MACE-MPA-0 (machine-learned potential) run on MgCu3O4 in Pm-3m finished: E_f = -1.1 eV per atom
SevenNet-0 (machine-learned potential) run on tetragonal LiSrP in P4/nmm, No. 129, V_Sr^{×}, 24-atom cell, from the pure elements finished: energy of formation = 2.9 eV
GGA-PBEsol run on Pb3Sn2HgSe6 in P-1, Au substituting for Pb (site 2 of 2), 1 in 9 finished: cell parameter a = 4.196 Å, b = 8.422 Å, cell parameter along the c axis = 9.482 Å, avg. dopant–NN distance (6 neighbors) = 2.928 Å, relative variation of the volume per atom = -1.130 %
HSE run on Sc6Te3SeS2 in C2/m, (010) surface, 17.4 Å film finished: calculated bandgap energy = 0.0 eV
PET-MAD-S 1.6 (machine-learned potential) run on monoclinic GaIn4AsPSb3 in Pm, No. 6 finished: bulk modulus B0 = 50 GPa
GGA-PBEsol run on rhombohedral Sc2SbTe in R-3m, No. 166, V_Sb^{×}, 28-atom cell, from the pure elements finished: energy of formation = 3.2 eV
HSE run on tetragonal ordered Ag2S0.5Se0.5 in P4mm, No. 99, Pb_Ag, 1 in 16 (remark: doubtful: it includes the strain energy of another functional's geometry) finished: substitution energy E_sub = 0.8 eV
TM run on Ca3Mg2Al, (110)-oriented slab, about 11 Å thick finished: near-Fermi-level density of states (DOS, window half-width ≈ 0.2 eV) = 0.832 states/eV per atom
HSE run on rhombohedral Li2CaAg2P2 (10-11) surface in R-3m, No. 166, 10.9 Å film (remark: doubtful: it includes the strain energy of another functional's geometry) finished: specific surface energy = 0.9 J/m2
DFT-LDA run on monoclinic Ga2SeTe2 in Cc, No. 9 finished: harmonic mean of the directional hole effective masses = 0.351 m₀
BEEF-vdW run on InGa4Al in C2/m (remark: doubtful: it includes the strain energy of another functional's geometry) finished: E_f = 0.1 eV per atom
HISS+SOC run on tetragonal lanthanum vanadate (001) surface in I4_1/a, No. 88, 5.9 Å film finished: calculated bandgap energy = 5.7 eV [experimental value: bulk LaVO4 (monoclinic monazite, P21/c): band gap = 3.5 eV (powder)]